Simulation summary

Sr$_{3}$SnTe$_{4}$ [Fmm2] | r2SCAN+rVV10 | magnetic moment per atom: 0.00 μB per atom
NaBiSe$_{2}$ [Fdd2] | HSE06 | calculated VBM–CBM gap: 1.35 eV
SiS$_{2}$ [P4$_{2}$/nmc] | r2SCAN+rVV10 | magnetic moment per atom: 0.00 μB per atom
CaPdAs [I4$_{1}$md] | PBEsol | V/N: 20.9 Å3/atom
1T-TiTe$_{2}$ | phonons alone in PBEsol, at 300 K | electron λ$_{mfp}$(300 K): 6.1 nm
α-Li$_{3}$BN$_{2}$ | r2SCAN+rVV10 | calculated minimum direct energy gap: 4.55 eV
Hg$_{3}$SnF$_{6}$ [R$\bar{3}$] | r2SCAN+rVV10 | volumetric mass density: 8.10 g/cm3 | E$_{coh}$ per atom: 3.04 eV per atom
HgF$_{2}$ [P4/nmm] | r2SCAN+D4 | V/N: 13.3 Å3/atom [experiment: HgF2 (Fm-3m): volume 14.17 Å³/atom (diffraction)]
Na7Pd2As [C2/m], no spin | r2SCAN | V/N: 27.0 Å3/atom
cubic Laves phase ZrW$_{2}$ | r2SCAN | V/N: 18.5 Å3/atom [experiment: volume 18.51 Å³/atom (diffraction)]
Bi2Se3 [C2/m] | r2SCAN+rVV10 | magnetic moment per atom: 0.00 μB per atom
Ra2BeCl6 [Fm-3m] | r2SCAN+rVV10 | enthalpy of formation: -2.48 eV per atom
rock-salt ZnO [Fm$\bar{3}$m] | r2SCAN | hole effective mass in the heaviest direction: 0.95 m₀ | energy separation between the highest and second-highest valence bands at the VBM k-point: 0.00 eV | smallest vertical gap to the next band up among states near the conduction band edge: 5.00 eV | minimum energy spacing between the highest and second-highest valence bands near the band edge: 0.00 eV [experiment: ZnO (wurtzite, P63mc): hole mass 0.59 m_e]
Ta$_{6}$Cu$_{4}$Ga$_{3}$ [P2$_{1}$2$_{1}$2$_{1}$] | r2SCAN | current spin polarization (I$_{maj}$ − I$_{min}$)/(I$_{maj}$ + I$_{min}$): 0.0 % | smallest principal plasma frequency: 1.16 eV | maximum directional plasma frequency ω$_{p}$,max: 1.50 eV | resistivity scaling figure of merit ρ$_{0}$ × λ: 43.3 10⁻¹⁶ Ω m² | resistivity × electron MFP, best axis: 34.6 10⁻¹⁶ Ω m² | ρ × λ (worst-case axis): 52.1 10⁻¹⁶ Ω m²
SrPbS$_{2}$ [P4/mmm] | r2SCAN | enthalpy of formation: -1.58 eV per atom
NaGaTe2 [No. 33] | r2SCAN+rVV10 | enthalpy of formation: -0.68 eV per atom
YCo$_{2}$B$_{2}$C [I4/mmm] | r2SCAN | largest site-resolved magnetic moment: 1.02 Bohr magnetons | magnetization: 0.00 T | modulus of the electron spin polarization P(E$_{F}$): 0.0 % | energetic preference for ferromagnetism over the lowest-lying alternative ordering: -37 meV per magnetic atom
Nb$_{3}$N$_{4}$ [P$\bar{6}$m2] | PBEsol with the coupling to phonons | Sommerfeld coefficient: 12.69 mJ/(mol K²)
ThH2I2 [P-3m1], temperature: 300, carriers: holes, doping: 19 | AMSET in r2SCAN with spin-orbit coupling | AMSET hole drift mobility at room temperature: 30 cm² V⁻¹ s⁻¹ | p-type Seebeck coefficient S (10¹⁹ cm⁻³, 300 K, AMSET): 268 μV K⁻¹ | AMSET power factor S²σ at optimal hole doping at room temperature: 10.6 μW/(cm K²)
Zr3TiO8 [P1] | HSE06 | calculated minimum direct energy gap: 4.95 eV
RbCaIrH$_{6}$ [R3m] | r2SCAN | volumetric mass density: 4.05 g/cm3 | E$_{coh}$ per atom: 3.23 eV per atom
Dy$_{3}$CuGeSe$_{7}$ [P6$_{3}$] | r2SCAN | V/N: 23.3 Å3/atom [experiment: volume 22.87 Å³/atom (153 K, diffraction)]
Na$_{2}$BaUOS$_{4}$ [Pm] | r2SCAN | V/N: 23.4 Å3/atom
PaRh2Cu [No. 123] | PBEsol | volumetric mass density: 13.21 g/cm3 | DOS at the Fermi level: 0.32 per eV per atom
LaNi2ZnAl4 [Immm] | phonons alone in r2SCAN, at 300 K | electron mean free path λ at room temperature (r2SCAN): 12.3 nm
BaAuSn3 [P4/nmm] | r2SCAN | magnetic moment per atom: 0.00 μB per atom
La$_{6}$InGa [P4/mmm] | r2SCAN+rVV10 (remark: the magnetic order is undecided) | magnetic moment per atom: 0.11 μB per atom
Na$_{2}$AuAs [Cmcm] | r2SCAN+rVV10 with independent particles and r2SCAN+rVV10's gap, where absorption reaches 1 per μm (remark: by direct transitions alone, 0.32 eV above the indirect gap) | photon energy at which the absorption coefficient reaches 1 μm⁻¹: 0.78 eV
LiAsF6 [R-3] | r2SCAN | lattice thermal conductivity anisotropy κ$_{max}$/κ$_{min}$ at room temperature (r2SCAN): 1.1 | lowest directional κ$_{L}$ at room temperature (r2SCAN): 1.87 W/mK | mode-averaged phonon linewidth normalized by frequency at room temperature with the r2SCAN meta-GGA: 6.9 % | max. principal κ$_{L}$ (300 K, BTE, r2SCAN): 2.04 W/mK | phonon mean free path at 50% cumulative lattice thermal conductivity at room temperature (BTE, r2SCAN): 8.6 nm | average lattice thermal conductivity κ$_{L}$ at room temperature without isotope scattering (Boltzmann transport equation, r2SCAN): 1.93 W/mK
Ti$_{3}$C$_{2}$N [P6$_{3}$/mmc] | r2SCAN | V/N: 9.9 Å3/atom
RbGeI$_{3}$ [Pm$\bar{3}$m], temperature: 300 | self-consistent phonons (a learned potential corrected by PBEsol, on DFT's structure as the potential relaxed it when warm) | SCPH phonon stabilisation temperature with an interatomic potential corrected to PBEsol: 630 K
KInSiTe$_{4}$ [I$\bar{4}$] | r2SCAN | enthalpy of formation: -0.54 eV per atom